Calculated properties

Crystal  Symmetry  Case  Method  Volume per atom [Å^3/atom]  experiment
YAg3P  P4mm  -  r2SCAN  19.8  -
Hf<sub>3</sub>ZrSb<sub>2</sub>  C2/m, monoclinic  -  optPBE-vdW  22.5  -
B2 AuMg  -  +2.25% (001) biaxial strain  AM05+SOC  17.4  unstrained AuMg (Pm-3m): volume 17.48 Å³/atom (diffraction)
TiPt<sub>3</sub>S<sub>6</sub>Te<sub>2</sub>  P3m1, trigonal  -  BEEF-vdW  22.0  -